Calculated properties

ScMnGe2 [Pbam]; DFT (r2SCAN) (remark: metallic, and in good metals electrons carry most of the heat); bulk over shear modulus 1.22; longitudinal sound speed 5.39 km/s; transverse sound speed 3.37 km/s; mean sound speed 3.71 km/s; Debye temperature 432 K; minimum lattice thermal conductivity 1.0 W/(m K)
Ca5Si7 [P-62m]; DFT (r2SCAN) (remark: metallic, and in good metals electrons carry most of the heat); bulk over shear modulus 1.73; longitudinal sound speed 6.70 km/s; transverse sound speed 3.83 km/s; mean sound speed 4.25 km/s; Debye temperature 449 K; minimum lattice thermal conductivity 1.0 W/(m K)
Ca2GaGeP [P2_1/m]; r2SCAN+rVV10; bulk over shear modulus 1.64; longitudinal sound speed 4.80 km/s; transverse sound speed 2.78 km/s; mean sound speed 3.09 km/s; Debye temperature 316 K; minimum lattice thermal conductivity 0.68 W/(m K)
Ba3CaNi [Pm-3m]; DFT (r2SCAN) (remark: metallic, and in good metals electrons carry most of the heat); bulk over shear modulus 1.59; longitudinal sound speed 2.83 km/s; transverse sound speed 1.65 km/s; mean sound speed 1.83 km/s; Debye temperature 150 K; minimum lattice thermal conductivity 0.26 W/(m K)
LaYNi [P21/m]; DFT (r2SCAN) (remark: metallic, and in good metals electrons carry most of the heat); bulk over shear modulus 2.00; longitudinal sound speed 3.27 km/s; transverse sound speed 1.79 km/s; mean sound speed 2.00 km/s; Debye temperature 199 K; minimum lattice thermal conductivity 0.43 W/(m K)
Ca2CuAl2 [Immm]; DFT (r2SCAN) (remark: metallic, and in good metals electrons carry most of the heat); bulk over shear modulus 1.42; longitudinal sound speed 5.76 km/s; transverse sound speed 3.47 km/s; mean sound speed 3.84 km/s; Debye temperature 402 K; minimum lattice thermal conductivity 0.87 W/(m K)
YSc3Cu4 [P4/mmm]; DFT (r2SCAN) (remark: metallic, and in good metals electrons carry most of the heat); bulk over shear modulus 2.33; longitudinal sound speed 5.03 km/s; transverse sound speed 2.63 km/s; mean sound speed 2.94 km/s; Debye temperature 335 K; minimum lattice thermal conductivity 0.84 W/(m K)
Ba2GaAsTe5 [Pnma]; r2SCAN+rVV10; bulk over shear modulus 1.73; longitudinal sound speed 2.87 km/s; transverse sound speed 1.64 km/s; mean sound speed 1.82 km/s; Debye temperature 166 K; minimum lattice thermal conductivity 0.32 W/(m K)
VNi4Ir [C2/m]; DFT (r2SCAN) (remark: metallic, and in good metals electrons carry most of the heat); bulk over shear modulus 2.33; longitudinal sound speed 5.78 km/s; transverse sound speed 3.02 km/s; mean sound speed 3.38 km/s; Debye temperature 447 K; minimum lattice thermal conductivity 1.3 W/(m K)
Sr2PdAuIn4 [Amm2]; DFT (r2SCAN) (remark: metallic, and in good metals electrons carry most of the heat); bulk over shear modulus 2.00; longitudinal sound speed 3.34 km/s; transverse sound speed 1.83 km/s; mean sound speed 2.04 km/s; Debye temperature 207 K; minimum lattice thermal conductivity 0.45 W/(m K)
ScIr2O6 [P-31m]; DFT (r2SCAN) (remark: metallic, and in good metals electrons carry most of the heat); bulk over shear modulus 3.61; longitudinal sound speed 5.46 km/s; transverse sound speed 2.45 km/s; mean sound speed 2.77 km/s; Debye temperature 367 K; minimum lattice thermal conductivity 1.1 W/(m K)
β-IrSn4; DFT (r2SCAN) (remark: metallic, and in good metals electrons carry most of the heat); bulk over shear modulus 1.85; longitudinal sound speed 3.86 km/s; transverse sound speed 2.16 km/s; mean sound speed 2.41 km/s; Debye temperature 251 K; minimum lattice thermal conductivity 0.56 W/(m K) [measured: Debye temperature = 256 K (from the low-temperature specific heat, on a single crystal)]
YbPdCu4 [F-43m]; DFT (r2SCAN) (remark: metallic, and in good metals electrons carry most of the heat); bulk over shear modulus 2.38; longitudinal sound speed 4.34 km/s; transverse sound speed 2.25 km/s; mean sound speed 2.52 km/s; Debye temperature 310 K; minimum lattice thermal conductivity 0.84 W/(m K)
Ta3Fe8Pt [R3m]; DFT (r2SCAN) (remark: metallic, and in good metals electrons carry most of the heat); bulk over shear modulus 1.90; longitudinal sound speed 5.21 km/s; transverse sound speed 2.90 km/s; mean sound speed 3.23 km/s; Debye temperature 407 K; minimum lattice thermal conductivity 1.1 W/(m K)
SrPdCu2Ga [Imm2]; DFT (r2SCAN) (remark: metallic, and in good metals electrons carry most of the heat); bulk over shear modulus 4.77; longitudinal sound speed 3.82 km/s; transverse sound speed 1.54 km/s; mean sound speed 1.75 km/s; Debye temperature 196 K; minimum lattice thermal conductivity 0.55 W/(m K)
Zr2VB6 [P6/mmm]; DFT (r2SCAN) (remark: metallic, and in good metals electrons carry most of the heat); bulk over shear modulus 1.07; longitudinal sound speed 9.76 km/s; transverse sound speed 6.30 km/s; mean sound speed 6.92 km/s; Debye temperature 969 K; minimum lattice thermal conductivity 2.8 W/(m K)